Computed values

r2SCAN gives a (0001)-oriented surface of Al₃Ni₄Si₅ (space group R3m) (non-spin-polarized) a surface energy γ of 1.48 J m-2.
r2SCAN gives Ru₄WZrScLu (space group R3m) a modulus of rigidity of 91 GPa and an E of 237 GPa.
r2SCAN gives Cu at infinite dilution in WTaCN (space group Pmm2) a solution enthalpy ΔH_sol of copper of 2.98 eV, a solution energy of Cu referenced to its chemical potential at saturation of 2.98 eV, a Cu solute misfit volume ΔV of -1.8 Å3 and a ΔH_sol(saturation) − ΔH_sol(elemental reference) of 0.00 eV.
r2SCAN predicts that Zr₃Ba₈Sb₄O₂₄ (space group Cmmm) has a bulk modulus K of 134 GPa.
r2SCAN gives Al₆MgSiP₈ (space group Pm) a magnetization M of 0.00 Bohr magnetons per atom.
r²SCAN+rVV10 gives In₆Ga₆O₂₃As₂ (space group P321) a bulk modulus K of 129 GPa.
r2SCAN gives Zn₂TiO₄ (dizinc titanate) (space group R3̄) an EST (hole) of 0.36 eV and a position of the hole polaron level relative to the valence band edge of 1.21 eV.
r2SCAN predicts that Fe3Ir2 (space group C2/m) has a site magnetic moment (max.) of 3.03 Bohr magnetons, a magnetic polarization J of 0.00 T, an absolute DOS spin polarization at EF of 0.00 % and an energy by which FM order is favored over the best competing order of -83 meV per magnetic atom.
r2SCAN gives PtNiTa (space group Ama2) a cell volume per atom of 14.6 A^3/atom.
LDA gives Os₃Mo₂Si (space group P6₃/mmc) a bulk modulus K of 321 GPa.
r2SCAN gives chalcopyrite beryllium silicon nitride (space group I4̄2d) a cell volume per atom of 8.3 A^3/atom. In the lab, BeSiN2 (Pna21) shows a volume of 8.36 Å³/atom (diffraction).
r²SCAN+rVV10 predicts that a (100)-oriented surface of Pt₄Br₇F₉ (space group P1) (remark: from the mean of two unlike faces) has an ionization potential (semilocal DFT) of 7.82 eV and an electron affinity at the semilocal level of 6.24 eV.
r²SCAN+rVV10 gives AgCs (space group Fm3̄m) a calculated band gap of 1.07 eV.
r2SCAN predicts that NbHfYO₆ (space group P2/c) has a mass per unit volume of 7.09 g/cm^3, a ΔE vs. competing phases of 35 meV atom⁻¹ and a cohesive energy Ec of 7.31 eV/atom.
r2SCAN predicts that Cs₃AsO (space group Cm) has a bulk modulus K of 14 GPa.
r²SCAN+U predicts that Tl2Ti5O11 (space group P21/m) has a heat of formation of -2.87 eV/atom.